1. lithium copper arsenide (LiCuAs) in F-43m: DFT-r2SCAN cell volume per atom 15.5 A^3/atom
2. indium titanium tantalum oxide (InTiTaO6) in Pc: DFT-HSE06 cell volume per atom 11.4 A^3/atom
3. Ba2Pt in R-3m: DFT-r2SCAN cell volume per atom 46.0 A^3/atom
4. PbGe3Se4 in R3m: vdW-DF3-opt2 cell volume per atom 24.4 A^3/atom
5. Mg-Ga compound MgGa2 in P-62m: DFT-PBEsol cell volume per atom 18.3 A^3/atom; vs experimental value: MgGa2 (P63/mmc): volume 19.01 Å³/atom (diffraction)
6. bismuth sulfobromide (BiSBr) in Pnma: r2SCAN+D4 cell volume per atom 31.1 A^3/atom; vs experimental value: volume 26.00 Å³/atom (diffraction)
7. lutetium oxychloride (LuOCl) in R-3m: r2SCAN+rVV10 cell volume per atom 18.1 A^3/atom
8. Cu5ZnAl3 in P-62m: DFT-r2SCAN cell volume per atom 12.8 A^3/atom
9. indium selenide bromide (InSeBr) in Pmn2_1: r2SCAN+rVV10 cell volume per atom 31.3 A^3/atom
10. MgMoO4·H2O in P-1: DFT-r2SCAN cell volume per atom 11.8 A^3/atom; vs experimental value: volume 11.79 Å³/atom (diffraction)
11. Ca3BaOCl6 in P6_3mc: r2SCAN+rVV10 cell volume per atom 23.3 A^3/atom
12. barium lead selenide (BaPb4Se5) in I4/mmm: r2SCAN+rVV10 cell volume per atom 30.5 A^3/atom
13. LaNi5Sb3 in Pmm2: DFT-r2SCAN cell volume per atom 17.2 A^3/atom
14. Li-Th-Ru-Sn compound LiThRuSn in F-43m: DFT-r2SCAN cell volume per atom 19.8 A^3/atom
15. calcium tin nitride (CaSnN2) in R-3m: DFT-r2SCAN cell volume per atom 13.1 A^3/atom
16. CuAlTeSe in Pmm2: DFT-HSE06 cell volume per atom 24.6 A^3/atom
17. MgLa2H4O2 in I4/mmm: DFT-r2SCAN cell volume per atom 14.4 A^3/atom
18. AsOBr in P2_1/m: r2SCAN+rVV10 cell volume per atom 21.7 A^3/atom
19. potassium sodium platinum hydride (K2Na2PtH6) in R-3m: DFT-r2SCAN cell volume per atom 20.6 A^3/atom
20. TiS2C2N2Cl2 in P2/c: r2SCAN+D4 cell volume per atom 22.9 A^3/atom
21. Sr-Pd compound Sr2Pd in I4/mmm: DFT-PBE cell volume per atom 35.1 A^3/atom
22. MgIn2Se4 in I-4: DFT-r2SCAN cell volume per atom 28.9 A^3/atom
23. neodymium telluride (Nd3Te4) in I4/mmm: DFT-r2SCAN cell volume per atom 36.1 A^3/atom; vs experimental value: Nd3Te4 (I-43d): volume 29.95 Å³/atom (diffraction)
24. Na3YF6 in P-1: DFT-r2SCAN cell volume per atom 12.8 A^3/atom